crystal	space group	case	method	remark	result	measured
CaBa5	Amm2, orthorhombic	neutral point defect Ca_Ba (site 1 of 5), periodic cell with 36 atoms	r²SCAN	-	mean outward displacement of first-shell atoms from the defect site -0.073 angstrom; maximum atomic displacement in the host lattice 0.089 angstrom	-
cadmium indate	I41/amd, tetragonal	point defect Li_In, on 1 of 8 sublattice sites	PBEsol	-	net spin magnetisation per cell 2 μB; largest atomic spin magnetic moment 0.236 μB	-
AuGaTe3	P-1	(010) surface, 19.2 Å film	HSE06	-	computed electronic band gap 0.35 eV	-
BiB2O4F	P32, trigonal	-	WC	-	computed largest spacing between adjacent energy levels near the Fermi level 4.430 eV; computed HOMO-LUMO energy gap ΔE_HL 4.430 eV	band gap = 4.43 eV (powder, 295 K, UV-Vis diffuse reflectance)
Ti3NbAl8	Cm	-	PBEsol	-	formation energy -0.42 eV per atom	-
RuGa	P4/mmm	under -1.5% of biaxial strain in the (001) plane	HSE06	-	N(E) within ~0.4 eV of E_F 0.593 states/eV per atom	-
AgPd4Ca5 (110)	P4/mmm, tetragonal	9.9 Å thick film	r²SCAN	-	N(E) within ~0.2 eV of E_F 0.334 states/eV per atom	-
In2RbCsO2	Cm, monoclinic	-	optB86b-vdW	doubtful: it includes the strain energy of another functional's geometry	formation energy -1.23 eV per atom	-
InSnBi	F-43m	-	rMS-RPBEl	doubtful	N(E) within ~0.4 eV of E_F 0.299 states/eV per atom	-
Ir3PuB2	P6/mmm, hexagonal	-	HSE06	doubtful: the cells may be in different spin or electronic states, so their differences needn't come from the stated change	N(E) within ~0.4 eV of E_F 0.257 states/eV per atom; spin polarization near the Fermi level 49.15 %; largest atomic spin magnetic moment 4.978 μB	-
ordered Mg0.5Zn0.5S (010)	Pmc21, orthorhombic	20.3 Å thick film	sX-LDA	-	computed E_g^dir 3.351 eV	-
PtTa (110)	Cmcm, orthorhombic	8.1 Å thick film	EAM (force field)	-	γ_surf 2.10 J/m^2	-
Mg2CaSrLi2Si2N6	C2, monoclinic	-	PET-MAD-S 1.6 (machine-learned potential)	-	polycrystalline shear wave velocity 4.753 km/s; θ_D from the mean sound velocity 684.1 K	-
Ti5Sb3	-	(101) surface slab, ~7 Å thick, outermost Ti replaced by Zr	LDA	-	N(E) within ~0.2 eV of E_F 1.113 states/eV per atom	-
Zn3CdS3Se	Amm2, orthorhombic	point defect N_S (next to 4 Zn), on 1 of 12 sublattice sites	PBEsol	-	computed largest spacing between adjacent energy levels near the Fermi level 0.997 eV; computed HOMO-LUMO energy gap ΔE_HL 0.000 eV	-
La2RhIn8	P4/mmm	-	PBEsol+SOC	doubtful: the average over energy may be far from the value at the Fermi level itself, and can even change the other way	N(E) within ~0.4 eV of E_F 0.420 states/eV per atom	-